DFT results

Q: What does r²SCAN+U give for FeAsO4 [P-1] (at 600 K)?
A: The lattice thermal conductivity (a) is 3.5 W/(m K), the lattice thermal conductivity (b) is 3.6 W/(m K) and the lattice thermal conductivity (c) is 5.4 W/(m K).

Task: estimate the DFT-r2SCAN result for Be2Ge2As3P [C2] (at 300 K).
Answer: lattice thermal conductivity (a) 40 W/(m K), lattice thermal conductivity (b) 42 W/(m K) and lattice thermal conductivity (c) 41 W/(m K)

Q: What does DFT-r2SCAN give for gold indium oxide (AuIn₃O₆) [P1̄, #2] (evaluated at temperature T = 300 K)?
A: The lattice thermal conductivity (a) is 8.5 W/(m K), the lattice thermal conductivity (b) is 8.5 W/(m K) and the lattice thermal conductivity (c) is 6.1 W/(m K).

Q: What does r²SCAN+U give for FeSiP₃O₁₁ [R3̄c, #167] (evaluated at temperature T = 300 K)?
A: The lattice thermal conductivity is 4.0 W/(m K), the isotopically pure lattice thermal conductivity is 4.0 W/(m K), the lattice thermal conductivity in 100 nm grains is 2.9 W/(m K), the lattice thermal diffusivity is 1.9 mm²/s, the isochoric heat capacity is 2.07 MJ/(m³ K) and the heat capacity weighted anharmonic linewidth percent of frequency is 1.6.

Q: What does r²SCAN+U give for monoclinic Li₂CoS₂O₈ (evaluated at temperature T = 600 K)?
A: The lattice thermal conductivity is 1.7 W/(m K), the isotopically pure lattice thermal conductivity is 1.7 W/(m K), the lattice thermal conductivity in 100 nm grains is 1.6 W/(m K), the lattice thermal diffusivity is 0.56 mm²/s, the isochoric heat capacity is 3.08 MJ/(m³ K) and the heat capacity weighted anharmonic linewidth percent of frequency is 6.3.

Q: What does r²SCAN+rVV10 give for Ga₂Mg₂Se₃S₂ [P3̄m1, #164] (evaluated at temperature T = 300 K)?
A: The lattice thermal conductivity is 8.1 W/(m K), the isotopically pure lattice thermal conductivity is 8.4 W/(m K), the lattice thermal conductivity in 100 nm grains is 5.0 W/(m K), the lattice thermal diffusivity is 4.7 mm²/s, the isochoric heat capacity is 1.73 MJ/(m³ K) and the heat capacity weighted anharmonic linewidth percent of frequency is 1.8.

Q: What does DFT-r2SCAN give for CN [Pnnm, #58] (evaluated at temperature T = 600 K)?
A: The lattice thermal conductivity is 160 W/(m K), the isotopically pure lattice thermal conductivity is 160 W/(m K), the lattice thermal conductivity in 100 nm grains is 95 W/(m K), the lattice thermal diffusivity is 35 mm²/s, the isochoric heat capacity is 4.62 MJ/(m³ K) and the heat capacity weighted anharmonic linewidth percent of frequency is 0.35.

Q: What does DFT-r2SCAN give for strontium metaborate (SrB₂O₄) [P2₁/c, #14] (evaluated at temperature T = 300 K)?
A: The lattice thermal conductivity is 7.8 W/(m K), the isotopically pure lattice thermal conductivity is 7.9 W/(m K), the lattice thermal conductivity in 100 nm grains is 5.4 W/(m K), the lattice thermal diffusivity is 3.4 mm²/s, the isochoric heat capacity is 2.31 MJ/(m³ K) and the heat capacity weighted anharmonic linewidth percent of frequency is 1.0.

Task: estimate the r²SCAN+rVV10 result for PtSeS [P2₁/m, #11] (evaluated at temperature T = 600 K).
Answer: lattice thermal conductivity 23 W/(m K), isotopically pure lattice thermal conductivity 23 W/(m K), lattice thermal conductivity in 100 nm grains 13 W/(m K), lattice thermal diffusivity 11 mm²/s, isochoric heat capacity 2.01 MJ/(m³ K) and heat capacity weighted anharmonic linewidth percent of frequency 0.78

Q: What does r²SCAN+rVV10 give for GeP2S6 [R3] (at 600 K)?
A: The lattice thermal conductivity (a) is 4.1 W/(m K), the lattice thermal conductivity (b) is 4.1 W/(m K) and the lattice thermal conductivity (c) is 0.98 W/(m K).

Task: estimate the DFT-r2SCAN result for Cu8O7 [Cm] (at 300 K).
Answer: lattice thermal conductivity 9.2 W/(m K), isotopically pure lattice thermal conductivity 9.3 W/(m K), lattice thermal conductivity in 100 nm grains 6.1 W/(m K), lattice thermal diffusivity 3.1 mm²/s, isochoric heat capacity 2.99 MJ/(m³ K) and heat capacity weighted anharmonic linewidth percent of frequency 2.0

Task: estimate the r²SCAN+U result for barium strontium cobalt oxide (BaSr₂CoO₅) [I4/mcm, #140] (evaluated at temperature T = 300 K).
Answer: lattice thermal conductivity (a) 2.0 W/(m K), lattice thermal conductivity (b) 2.0 W/(m K) and lattice thermal conductivity (c) 2.1 W/(m K)

Task: estimate the DFT-r2SCAN result for CaTe2O5 [Pbcn] (at 300 K).
Answer: lattice thermal conductivity (a) 1.6 W/(m K), lattice thermal conductivity (b) 0.94 W/(m K) and lattice thermal conductivity (c) 1.4 W/(m K)

Task: estimate the r²SCAN+U result for Na4NiTeO6 [P-1] (at 600 K).
Answer: lattice thermal conductivity (a) 1.9 W/(m K), lattice thermal conductivity (b) 1.5 W/(m K) and lattice thermal conductivity (c) 1.5 W/(m K)

Q: What does DFT-r2SCAN give for yttrium dititanate (Y₂Ti₂O₇) [C2/m, #12] (evaluated at temperature T = 300 K)?
A: The lattice thermal conductivity (a) is 3.6 W/(m K), the lattice thermal conductivity (b) is 3.6 W/(m K) and the lattice thermal conductivity (c) is 3.7 W/(m K).
When Y2Ti2O7 (Fd-3m) is measured, the thermal conductivity is 2.8 W/(m K) (single crystal, 295 K).

Q: What does DFT-r2SCAN give for Nd2Fe2O3Se2 [I4/mmm] (at 300 K)?
A: The lattice thermal conductivity is 4.1 W/(m K), the isotopically pure lattice thermal conductivity is 4.1 W/(m K), the lattice thermal conductivity in 100 nm grains is 3.5 W/(m K), the lattice thermal diffusivity is 1.9 mm²/s, the isochoric heat capacity is 2.18 MJ/(m³ K) and the heat capacity weighted anharmonic linewidth percent of frequency is 2.5.